RaSrSTe in R3m (+3% uniaxial strain along [0001], other dimensions held) was studied in HSE, where its calculated energy band gap equals 2.48 eV.

MgK₂SiS₄ in #121 was studied in HSE, where its calculated energy band gap equals 4.70 eV.

Within LDA, ZrSSe in #186 is found to have a calculated energy band gap of 0.37 eV. In experiments on ZrSSe (alloy, P-3m1), the band gap is 1.32 eV (optical absorption).

Within HSE, ZnBa₂O₃ in #36 is found to have a calculated energy band gap of 3.35 eV.